Calculated properties

SnNi8La3 (Cm, #8), neutral v_Ni center (site 4 of 4), 36-atom supercell by DFT-HSE06 → electronic DOS in a window of about ±0.4 eV centered on the Fermi energy 0.506 states/eV per atom
Li2CoSnS4 (Pc), Ni substituting for Li (site 2 of 2), 1 in 8 by N12 (remark: doubtful: it includes the strain energy of another functional's geometry) → substitutional energy 2.13 eV
CuPd3(311) surface (Pm-3m, #221), thickness t = 11.5 Å by DFT-r2SCAN → E_vac − EF 4.86 eV
zircon-type VLuO4(100) surface, thickness t = 10.5 Å by HISS+SOC → calculated energy gap 5.09 eV [measured: bulk VLuO4 (I41/amd): band gap 3.79 eV (normal-incidence reflectance maximum)]
Cu4Ni3Co(11-20) surface (R3m, #160), thickness t = 4.9 Å by DFT-r2SCAN → net magnetic moment μ 0.49 Bohr magnetons per atom
WTaSSe3 (P3m1, #156), Sc_W center (next to 6 Se), 1 of 6 replaced by DFT-r2SCAN → electronic DOS in a window of about ±0.4 eV centered on the Fermi energy 0.450 states/eV per atom
Sn2SiGe5C2 (Cm, #8) by PET-OMAD-S (machine-learned potential) → modulus of rigidity (Hill average) 39.36 GPa, E_VRH 102.3 GPa, maximum zone-centre vibrational frequency of the computational cell 602.6 1/cm, formation energy referenced to the Cm phases of SnSi3C and SnGe3C 17.07 meV/atom, VRH Poisson's ratio 0.300, estimated Vickers hardness (empirical correlation) 5.943 GPa
AgZr2Sc2 (I4/mmm, #139), neutral Sc_Zr center, 25-atom cell, chemical potentials of the pure elements by r²SCAN+D3(BJ)-ATM → energy of formation 0.07 eV
BaAu2Al3 (C2/m), (110) surface, 12.5 Å film by MS0 → electronic DOS in a window of about ±0.2 eV centered on the Fermi energy 0.461 states/eV per atom
Zr3S5Te (R3, #146) by r²SCAN+D3(BJ) → V/N 24.6 Å3/atom
MoTi3C3(001) surface (Cmcm, #63), thickness t = 10.7 Å by HSE12s → calculated energy gap 0.00 eV
PdV5(100) surface (C2/m, #12), thickness t = 4.4 Å by r²SCAN+D3(BJ) (remark: doubtful: it includes the strain energy of another functional's geometry) → surface energy 3.12 J/m2
In2La4O(100) surface (I4/mmm, #139), thickness t = 9.8 Å by DFT-r2SCAN → electronic DOS in a window of about ±0.2 eV centered on the Fermi energy 0.805 states/eV per atom
Pt2YLa2 (P4/mbm, #127), neutral Y_La center, 30-atom cell, chemical potentials of the pure elements by DFT-HSE06 (remark: doubtful: it includes the strain energy of another functional's geometry) → energy of formation -0.14 eV
Si (P21/m), (010) surface, 5.8 Å film, hydrogen-capped by DFT (LDA) → ionization energy 5.40 eV
GaHgTeI, Zn_Ga center in a sheet, 1 of 9 replaced by HISS (remark: doubtful) → ionization energy 5.97 eV
Al5Ni2Co2Ir (P4mm, #99), neutral Ir_Ni center (next to 8 Al, 1 Co, 1 Ir and 4 Ni), 40-atom cell, chemical potentials of the pure elements by PET-OMat-S (machine-learned potential) → energy of formation -0.51 eV
PtIrSc2(110) surface (P4/mmm, #123), thickness t = 6.8 Å by DFT-HSE06 → calculated energy gap 0.00 eV
InPdPtY(110) surface (F-43m, #216), thickness t = 11.8 Å by r²SCAN+SOC → surface energy 1.09 J/m2
TiWNb2Si4 (Pmm2, #25) by r²SCAN+SOC → electronic DOS in a window of about ±0.4 eV centered on the Fermi energy 0.476 states/eV per atom
Hf3Zr3MnSn2 (P31m), neutral Mn-on-Zr antisite, 27-atom cell by DFT-HSE06 → electronic DOS in a window of about ±0.4 eV centered on the Fermi energy 0.581 states/eV per atom, spin polarisation in the vicinity of the Fermi level 7.51 %, total spin magnetic moment of the cell 10.02 μ_B, maximum site-projected spin moment 4.282 μ_B
NiWO4 (P21/c), (001) surface, 7.5 Å film by DFT-HSE06 (remark: doubtful: the cell's symmetry or starting geometry may have kept it from a lower structure) → conduction band minimum below the vacuum level 4.64 eV
Ga3N2P(100) surface (Imm2, #44), thickness t = 6.8 Å by DFT-HSE06 → mean nearest-neighbour distance 1.962 Å, extent of the slab's atomic coordinates along the surface normal 6.186 Å, shortest interatomic distance 1.854 Å
SnMgGe2O6 (R3, #146), free-standing 2D crystal, 1 ML by DFT-PBEsol → calculated energy gap 3.55 eV
ZnNiHfMg(110) surface (F-43m, #216), thickness t = 6.7 Å by PET-OMat-S (machine-learned potential) → surface energy 1.37 J/m2
Sr2Zr3O8 (C2/m), (110) surface, 11.2 Å film by r²SCAN+D3(BJ) → calculated energy gap 4.31 eV
AlGaBa (P3m1, #156), neutral v_Al center, 54-atom supercell by HSE12s → electronic DOS in a window of about ±0.4 eV centered on the Fermi energy 0.524 states/eV per atom
Cu3Ag (P4/mmm, #123), neutral v_Cu center (next to 12 Cu), 32-atom supercell by SOGGA → electronic DOS in a window of about ±0.4 eV centered on the Fermi energy 0.291 states/eV per atom
HfFeRhAl, (110) film, about 9 Å thick by DFT-PBEsol → calculated energy gap 0.00 eV
LaYRu4 (F-43m), Mn substituting for Ru, 1 in 16 by DFT-PBEsol → length of lattice vector a 7.529 Å, mean dopant–neighbour distance over the 6 closest atoms 2.605 Å, per-atom volume change ΔV/V0 -0.198 %
Fe2BaH6(10-11) surface (P6/mmm, #191), thickness t = 12.3 Å by HISS → maximum site-projected spin moment 2.986 μ_B
Zn5Cd2S7 (R3m, #160), P_S center (site 5 of 7), 1 of 21 replaced by r²SCAN+D4 → substitutional energy 2.80 eV